Calculated properties

Crystal  Space group  System  Theory  Remark  Result  experiment
wurtzite-derived cadmium germanium nitride  -  -  r²SCAN+rVV10  -  net magnetization 0.0 μ_B/atom  -
HgFe2O4 (mercury ferrite)  Fd-3m, no. 227  (1 1 0) face  r²SCAN+U+rVV10  -  surface formation energy 1.4 J/m²  -
AgAlSe4Zn2  I-42m, no. 121  -  HSE06 with spin-orbit coupling  -  ΔEg (smallest vertical gap minus band gap, HSE06 with SOC) 0.00 eV; spin–orbit lowering of the HSE06 gap Eg 0.09 eV  -
YS2  P21/c  (112) surface  r²SCAN  -  surface formation energy 0.6 J/m²  -
HoGa2 (holmium digallide)  P6/mmm, no. 191  (11-22) face  r²SCAN  -  WF 4.1 eV  -
CrF48Mo7  Immm, no. 71  -  HSE06+D3  -  net magnetization 0.0 μ_B/atom  -
Ba4GaO8Ta  Cmmm, no. 65  -  r²SCAN  -  net magnetization 0.0 μ_B/atom  -
Cu63Ta  Fm-3m, no. 225  -  r²SCAN  -  bulk modulus B0 164 GPa  -
FeAsTe  P21/c  -  HSE06  -  calculated Eg^dir 1.62 eV; calculated SOC-corrected band gap 1.53 eV  -
wurtzite zinc oxide  P6_3mc, no. 186  substitutional N on the O site  the study of a defect (r²SCAN, against HSE06's band edges)  -  defect formation energy at mid-gap under the most favorable growth conditions 2.41 eV  -
InAsS4  I-4  interstitial Cl  the study of a defect (r²SCAN, against HSE06's band edges)  -  defect formation energy at mid-gap under the most favorable growth conditions 1.92 eV; energy to form the interstitial from its elemental reservoir at a mid-gap Fermi level 0.68 eV  -
B8F32Ga7Ti  P1, no. 1  (0 0 1) face  r²SCAN  perhaps lowered by a distortion  surface formation energy 0.1 J/m²  -
KO6Os2  P-1, no. 2  (1 1 0) face  r²SCAN+rVV10  -  WF 5.4 eV  -
NNb3  Pnma, no. 62  (0 0 1) face  r²SCAN  -  WF 3.5 eV  -
monoclinic gallium(III) oxide  -  -  derived from a search for surface states (r²SCAN)  -  surface-to-bulk band gap ratio (semilocal DFT) 98 %  -
UHf4N5  R-3m  -  r²SCAN  the magnetic order is undecided  max. atomic moment 1.60 μ_B; magnetic polarization J 0.00 T; magnitude of the spin polarization at the Fermi level 0.00 %; energy gain of the FM state over the most stable alternative spin configuration -4 meV per magnetic atom  -
MgTe3Zn2  Imm2, no. 44  (1 0 0) face  r²SCAN+rVV10  -  surface formation energy 0.4 J/m²  -
BiGa2Te  P4/mmm, no. 123  -  r²SCAN+rVV10  -  net magnetization 0.0 μ_B/atom  -
chalcopyrite As2BeSn  -  (2 1 3) face  r²SCAN  may be polar  surface formation energy 1.0 J/m²  -
CZr3  R-3m, no. 166  (10-14) face  r²SCAN  -  surface formation energy 1.7 J/m²  -
GdFeNi4  Cmmm  (100) surface  r²SCAN  -  WF 3.9 eV  -
Nb5Te4  I4/m  (110) surface  RPBE  -  energy of hydrogen adsorption with the revised Perdew–Burke–Ernzerhof (RPBE) functional 0.31 eV; energy of nitrogen adsorption with the revised Perdew–Burke–Ernzerhof (RPBE) functional 0.35 eV; hydrogen adsorption energy minus nitrogen adsorption energy calculated with the RPBE functional -0.044 eV  -
BHf4N2  R-3m, no. 166  -  GGA-PBEsol  -  net magnetization 0.0 μ_B/atom  -
BaCd3Ga  I4mm, no. 107  -  r²SCAN+rVV10  -  bulk modulus B0 47 GPa  -
Br6CaK4  R-3c, no. 167  -  r²SCAN+rVV10  -  density 3.06 g/cm³; ΔE vs. competing phases 8 meV per atom; E_coh per atom 3.42 eV per atom  -
Cd2HgTe3  I-4m2, no. 119  -  r²SCAN+rVV10  -  density 6.46 g/cm³; E_coh per atom 2.21 eV per atom  -
GaInS3  Cmc2_1, no. 36  -  HSE06  -  calculated band gap 2.8 eV  GaInS3 (P61): band gap = 2.73 eV (imaging spectroscopic ellipsometry)
BCa3N3  P4/mmm, no. 123  -  HSE06  -  calculated band gap 1.4 eV  -
Mg3BN3  P63/mmc  -  DD-r²SCANH  -  calculated band gap 3.5 eV  -
C2TaZr  I4_1/amd, no. 141  (1 0 0) face  r²SCAN+rVV10  -  surface formation energy 1.9 J/m²  -
Ag4La3Sn4  Immm, no. 71  neutral La vacancy  r²SCAN  -  change in net magnetic moment per vacancy 0.00 μ_B  -
LaMgTl  P-62m  -  r²SCAN  -  mean energy for a set of vacant lattice sites 1.72 eV  -